Simulation summary

| compound | symmetry | method | E_f [eV atom⁻¹] | experimental value |
|---|---|---|---|---|
| lithium copper vanadate | Imma, orthorhombic | B3LYP | -2.08 | - |
| Ni2SiO4 | Fd-3m | BEEF-vdW | -1.54 | formation enthalpy = -2.058 eV/atom (powder, 298.15 K) |
| layered lithium cobalt oxide | R-3m, rhombohedral | PBE+D3 | -1.56 | formation enthalpy = -678.1 kJ/mol (powder, 298 K, high-temperature oxide melt drop solution calorimetry) |
| monoclinic copper germanium sulfide | Cc, monoclinic | r2SCAN+D3 | -0.40 | formation enthalpy = -213.7 kJ/mol (298 K, EMF) |
| GdNi | Cmcm | DFT-r2SCAN | -0.31 | formation enthalpy = -60 kJ/mol, or -0.31 eV per atom (by direct synthesis calorimetry) |
| EuPd2Si2 | I4/mmm | r2SCAN+rVV10 | -0.87 | - |
| CdI2-type titanium dichloride | - | RPBE | -1.39 | formation enthalpy = -513.8 kJ/mol (298 K) |
| phosphoric acid | P21/c, monoclinic | DFT (LDA) | -1.84 | formation enthalpy = -1280 kJ/mol (298 K, relative to white phosphorus) |
| eitelite Na2Mg(CO3)2 | - | DFT-PBEsol | -1.94 | - |
| layered LiVO2 | R-3m, rhombohedral | DFT-r2SCAN | -2.55 | - |
| strontium peroxide | I4/mmm, tetragonal | DFT-PBEsol | -1.97 | formation enthalpy = -633.6 kJ/mol (298 K, Kubaschewski thermochemical tables) |
| Eu1 K1 S4 Si1 | P21, monoclinic | HSEsol | -1.41 | - |
| Br1 In1 Sb2 Se4 | C2/m, monoclinic | DFT-PBE | -0.42 | - |
| NaCl-type potassium hydride | - | rev-vdW-DF2 | -0.28 | formation enthalpy = -58 kJ/mol (cubic) |
| double perovskite Cs2TlAgBr6 | - | r2SCAN+D3 | -1.22 | - |
| cesium silver bismuth bromide | Fm-3m, cubic | revTPSS | -1.17 | - |